First-principles data

SnZrBa2O6 in P4/mmm was studied in r2SCAN, where its calculated E_g equals 2.99 eV. When BaZr0.5Sn0.5O3 (alloy, Pm-3m) is measured, the band gap is 4.2 eV (UV-vis diffuse reflectance at room temperature).